DFT results

When Co<sub>4</sub>As<sub>3</sub>PSeS<sub>3</sub> in R3 is calculated with evGW0@PBEsol, the calculated band gap is 1.39 eV.
We ran DFT-HSE06 on Y<sub>2</sub>AsTe in R3m and found that its calculated band gap is 0.00 eV.
We ran DFT-HSE06 on In<sub>2</sub>TaNbO<sub>8</sub> in P2 (-0.75% (010) biaxial strain) and found that its calculated band gap is 5.03 eV.
We ran DFT-r2SCAN on InRuAs in P-62m and found that its calculated band gap is 0.00 eV.
We ran SCAN on PbSnSeTe in P2/m and found that its calculated band gap is 0.00 eV.
Measurements on Rb2TeBr6 (Fm-3m) find a band gap of 2.19 eV (experimental optical value tabulated in a review). We ran DFT-PBEsol on Rb<sub>2</sub>TeBr<sub>6</sub> in I4/m and found that its calculated band gap is 1.96 eV.
We ran DFT (LDA) on Sc<sub>3</sub>RbCu<sub>2</sub>O<sub>6</sub> in C2/m and found that its calculated band gap is 2.32 eV.
We ran v2-sregTM on CdGa in P-6m2 and found that its calculated band gap is 0.00 eV.
When TiNb<sub>2</sub>CN<sub>2</sub> in Amm2 is calculated with DFT-HSE06, the calculated band gap is 0.00 eV.
We ran DFT-HSE06 on 3R-LaCuO<sub>2</sub> (under uniaxial strain of +3% in the [11-20] direction) and found that its calculated band gap is 3.75 eV.
In the lab, unstrained HfO2 (phase not stated) shows a band gap of 5.8 eV (approximate). We ran vdW-DF3-opt2 on HfO<sub>2</sub> in Pa-3 (lattice fixed to that of PtO<sub>2</sub>) and found that its calculated band gap is 4.04 eV.
When SrCa<sub>2</sub>F<sub>6</sub> in P-31m (+0.8% (0001) biaxial strain) is calculated with MN15-L, the calculated band gap is 6.34 eV.
We ran r²SCAN+D4 on InAl<sub>2</sub>P<sub>2</sub>As in I-4m2 (-4.5% biaxial strain parallel to (110), zero out-of-plane strain) and found that its calculated band gap is 1.47 eV.
As measured, Sr2InTaO6 (P21/c) has a band gap of 3.84 eV (powder, diffuse reflectance). We ran DFT-HSE06 on Sr<sub>2</sub>InTaO<sub>6</sub> in C2/m and found that its calculated band gap is 5.67 eV.
Measurements on CuI (sphalerite, F-43m) at ambient pressure find a band gap of 2.95 eV (298 K, direct). We ran DFT-HSE06 on gamma-CuI in F-43m (at a pressure of 2 GPa) and found that its calculated band gap is 2.84 eV.
We ran DFT (LDA) on Cd<sub>2</sub>Zr<sub>2</sub>Zn in I4/mmm and found that its calculated band gap is 0.00 eV.